Computed values

We ran hybrid DFT (HSE06) on Sn3Se4 [C2/m] (-1% biaxial strain in the (001) plane) and found that its calculated bandgap energy is 0.0 eV.
We ran HSE06+D3 on WSe2 [P-6m2] (at 8 GPa) and found that its calculated bandgap energy is 1.5 eV. In the lab, WSe2 (P-6m2) shows an optical gap of 1.74 eV (film, 1 layer, 0 K, photoluminescence of the neutral exciton).
When C26H12S8 [P-1] is calculated with DD-r2SCANH, the calculated bandgap energy is 2.8 eV.
When Ni5GaP [P4/mmm] (+1.6% biaxial strain in the (100) plane) is calculated with hybrid DFT (HSE06), the calculated bandgap energy is 0.0 eV.